{"compound": "Hg3ZnSTe3", "space_group": "R3m", "method": "MS0", "remark": "doubtful: it includes the strain energy of another functional's geometry", "E_form [eV/atom]": -0.27}
{"compound": "Tl2SnSe3", "space_group": "P-1", "method": "PET-OMAD-S (machine-learned potential)", "average volume per atom [Å³ per atom]": 29.2, "experiment": "Tl2SnSe3 (Pnma): volume 29.10 Å³/atom (diffraction)"}
{"compound": "Si2C3", "space_group": "Imma", "system": "+2.4% biaxial strain parallel to (010), zero out-of-plane strain", "method": "r²SCAN+D3(BJ)-ATM", "remark": "doubtful: the k-mesh, or the interpolation on it, may be too coarse", "DOS near EF (about ±0.2 eV) [states/eV per atom]": 0.216}
{"compound": "N", "space_group": "Immm", "system": "at 1.5 GPa", "method": "HSE06+D3", "computed energy gap [eV]": 9.13, "experiment": "N2 (Pa-3): optical gap 8.5 eV (film, 6 K, VUV absorption)"}